First-principles data

calcium gold fluoride (CaAu2F8) in #97 by r²SCAN shifted to the HSE06 gap => n_o(589 nm) 1.62, index of refraction along c at a wavelength of 589 nm 1.74
Hf-Ti-Rh compound Hf4TiRh5 in #123 by r²SCAN => absorption cross section per unit volume of a small sphere in water from 400 to 700 nm 18 μm²/μm³, absorption cross section per unit volume of a small sphere in water from 700 to 1350 nm 7.1 μm²/μm³
V4CoIr5 in P4/mmm by r²SCAN => DOS at E_F with SOC 1.01 per eV per atom, spin-orbit-corrected cohesive energy E_coh 5.95 eV atom⁻¹
sodium neptunium zirconium nitride (Na3NpZr2N6) in #12 by HSE => theoretical E_gap 1.96 eV
cobalt rhodium sulfide (CoRh5S8) in #216 by r²SCAN => mean Bader effective charge Q_B of Co 0.84 e, mean Bader effective charge Q_B of Rh 0.58 e, mean Bader effective charge Q_B of S -0.47 e
(C8H14N2)Br2 in P-1 by HSE => theoretical direct band gap 4.73 eV, theoretical E_g^SOC 4.63 eV
calcium silver mercury bromide (CaAgHgBr5) in #15 by r²SCAN+rVV10 => E_form -1.08 eV atom⁻¹
Zn2NiF6 in C2/m by r²SCAN+U => nearest-neighbour Zn–F distance 1.89 angstrom, nearest-neighbour Ni–F distance 1.95 angstrom
lanthanum tungsten oxide (La2WO6) in #15 by r²SCAN shifted to the HSE06 gap => zero-frequency electronic refractive index 2.06, optical permittivity ε_opt 4.23, index of refraction at 589 nm 2.10, zero-frequency electronic birefringence Δn(0) 0.065, Δn(589 nm) 0.074, V-number 33
Fe-Pd-Pt compound Fe3Pd2Pt in #65 by r²SCAN => N_3d(E_F) of Fe in states/(eV·Fe atom) 0.79, N_4d(E_F) of Pd in states/(eV·Pd atom) 0.17, N_5d(E_F) of Pt in states/(eV·Pt atom) 0.18
Y-Rh-Ir-Zn compound Y3RhIr2Zn3 in #189 by r²SCAN => ⟨V_Bader⟩(Y) 14.7 Å3, ⟨V_Bader⟩(Rh) 22.4 Å3, ⟨V_Bader⟩(Ir) 27.7 Å3, ⟨V_Bader⟩(Zn) 15.9 Å3
CaPt5Ga2 in Immm by r²SCAN => DOS at E_F with SOC 0.31 per eV per atom
NaCaPO4 in #63 by r²SCAN shifted to the HSE06 gap => zero-frequency electronic refractive index 1.60, optical permittivity ε_opt 2.56, index of refraction at 589 nm 1.61, zero-frequency electronic birefringence Δn(0) 0.019, Δn(589 nm) 0.019, V-number 73
sodium platinum gallium oxide (Na3PtGa3O8) in #166 by r²SCAN => principal EFG component V_zz at the Na site -1.03 ×10²¹ V/m², EFG asymmetry (Na) 0.41, size of the Na NMR quadrupolar coupling C_Q 2.59 MHz, highest Na NQR frequency 1.33 MHz, principal EFG component V_zz at the Ga site 3.08 ×10²¹ V/m², EFG asymmetry (Ga) 0.25
protactinium chloride (PaCl4) in #141 by r²SCAN+rVV10 => principal EFG component V_zz at the Cl site 5.59 ×10²¹ V/m², EFG asymmetry (Cl) 0.40, size of the Cl NMR quadrupolar coupling C_Q 11.1 MHz, highest Cl NQR frequency 5.67 MHz
YCo2P2 in P4/nmm by r²SCAN => ħω_p 4.16 eV, root mean square (RMS) electron velocity on the Fermi surface 4.54 ×10⁵ m/s, ρλ 13.6 ×10⁻¹⁶ Ω m², minimum plasma frequency 2.71 eV, ω_p,max 4.72 eV, ρλ product along the best axis 10.6 ×10⁻¹⁶ Ω m²
Ni8SiB2 in #12 by r²SCAN => C44 77.7 GPa, C55 93.3 GPa, C66 13.8 GPa, C15 -24.2 GPa, C25 9.6 GPa, C35 -0.5 GPa
Ba-Sc-In compound Ba3ScIn4 in #123 by r²SCAN => ⟨V_Bader⟩(Ba) 30.1 Å3, ⟨V_Bader⟩(Sc) 14.7 Å3, ⟨V_Bader⟩(In) 40.5 Å3
thulium palladium germanide (Tm3Pd4Ge4) in #71 by r²SCAN => reflectance trough wavelength 480 nm, reflectance at the local minimum of the reflection spectrum 43 %
Ra2P2S6 in #14 by r²SCAN+rVV10 => ⟨V_Bader⟩(Ra) 30.5 Å3, ⟨V_Bader⟩(P) 10.6 Å3, ⟨V_Bader⟩(S) 30.1 Å3
Sr-Ca-Zn compound SrCaZn2 in #160 by r²SCAN => E_form -0.22 eV atom⁻¹
barium gold germanide (BaAu4Ge12) in #204 by r²SCAN => principal EFG component V_zz at the Ba site 0.00 ×10²¹ V/m², principal EFG component V_zz at the Ge site -7.50 ×10²¹ V/m², EFG asymmetry (Ge) 0.18, size of the Ge NMR quadrupolar coupling C_Q 35.5 MHz, highest Ge NQR frequency 5.91 MHz
zirconium oxide (Zr3O) in #155 by r²SCAN => cell volume per atom 18.0 A^3/atom; vs experimental value: Zr3O (R-3c): volume 17.83 Å³/atom (diffraction)
Pb4Eu3BiO14 in R-3m by r²SCAN shifted to the HSE06 gap => theoretical absorption onset relative to the band gap 0.21 eV, direct absorption onset at α = 10 μm⁻¹ 3.87 eV, absorption coefficient at 589 nm from direct transitions 0.00 per μm, photovoltaic efficiency limit of a 0.5 μm film from direct optical transitions 9.5 %